DFT results

Experiment gives MgO (Fm-3m) a volume of 9.34 Å³/atom (300 K, diffraction). MgO (F-43m) was studied in r2SCAN, where its volume equals 11.8 Å³/atom.